compound	symmetry	case	functional	computed bandgap [eV]	measured
Ru₂ScZr₂Mg	#139	-	GGA-PBEsol	0.00	-
AlNa₃F₆	#139	external pressure of 15 GPa	DD-PBE0	12.19	-
Al₅CoMn₄	#123	(001)-plane biaxial strain: -0.5%	GGA-PBEsol	0.00	-
Hf3ZrC2	Pm	-	GGA-PBEsol	0.00	-
Al₅W₂Ti	#123	+1% strain along [110], no Poisson relaxation	BEEF-vdW	0.00	-
A15 V3Sn	Pm-3n	-1.2% uniaxial strain along [111]	HSE	0.00	unstrained V3Sn (Pm-3n): band gap 0 eV (a metal, no gap)
LuYO₃	#62	(100)-plane biaxial strain: -1.5%	HSE	6.27	-
ThS₂	#129	-	r²SCAN	1.10	-